DFT results

According to MACE-MPA-0+D3(BJ) (machine-learned potential), a neutral missing N atom in AlN (N-rich limit, 36-atom supercell) has a formation enthalpy of 5.6 eV. At the GGA-PBE level, HfZrTi2O8 (I-4) shows a cell parameter a of 4.986 Å and a c lattice constant of 10.56 Å. At the PET-OMat-S+D3(BJ) (machine-learned potential) level, the (010) surface of Hg3Zn2SeTe4 (Cm) (9.0 Å film) shows a surface energy of 0.3 J m-2. According to PET-OMat-S (machine-learned potential), a (010)-oriented TaW2 surface (Fmmm) (film thickness 4.6 Å) has a surface energy of 2.8 J m-2. According to SevenNet-0 (machine-learned potential), TiN has an atomic volume of 10 Å^3/atom. In the lab, it shows a volume of 9.49 Å³/atom (diffraction). According to r²SCAN, Sc5AlN6 (P2/m) (remark: doubtful) has an effective mass of electrons of 0.26 m_e. At the HSE06@PBE level, a (100)-oriented AlTaO4 surface (C2/m) (film thickness 11.6 Å) shows a calculated energy band gap of 5.9 eV. At the GGA-PBE level, Li2TaNbO6 (R3) shows an arithmetic mean of the Voigt and Reuss shear moduli of 71.72 GPa, an E_VRH of 178.1 GPa, a Poisson's ratio (Hill) of 0.242, a polycrystalline longitudinal sound velocity of 5.994 km s⁻¹, a polycrystalline transverse sound velocity of 3.498 km s⁻¹ and a Debye temperature derived from elastic moduli of 521.4 K. At the GGA-PBEsol level, a neutral O vacancy (site 1 of 3) in theta-Al2O3 (C2/m) (30-atom cell) shows a mean outward NN displacement Δr around the defect of -0.057 Å and a greatest distance moved by any host atom of 0.215 Å. At the PW91 level, a (001)-oriented SnC surface (Pnnm) (film thickness 5.3 Å) (remark: doubtful: it includes the strain energy of another functional's geometry) shows a surface energy of 0.5 J m-2. According to PET-MAD-S 1.6 (machine-learned potential), a (100)-oriented In6Al surface (C2/m) (film thickness 5.8 Å) has a surface energy of 0.4 J m-2. According to PBE+D3(BJ), a thin (11-20)-oriented layer of GaAlPSb (thickness ≈ 8 Å, indices referred to the ordered cell) has an E_vac − E_CBM of 3.9 eV. According to GGA-PBEsol, a neutral Sc-on-In antisite defect in Y2ScInN4 (R3m) (32-atom supercell, referenced to the pure elements) has a formation enthalpy of -4.1 eV. According to GGA-PBEsol, a neutral Li-on-Ag antisite defect in Li3Ag (Fm-3m) (Li-rich limit, 32-atom supercell) has a formation enthalpy of 0.1 eV. According to r²SCAN, the neutral F self-interstitial in AgHF2 (R-3m) (52-atom supercell, referenced to the pure elements) (remark: doubtful: it includes the strain energy of another functional's geometry) has a formation enthalpy of -1.2 eV. At the PET-OMat-S (machine-learned potential) level, a Fe atom occupying a Ni lattice site (site 2 of 2) in CoNi3Si8 (Pmmm) (1 out of 6) shows a ΔE_sub of -0.2 eV.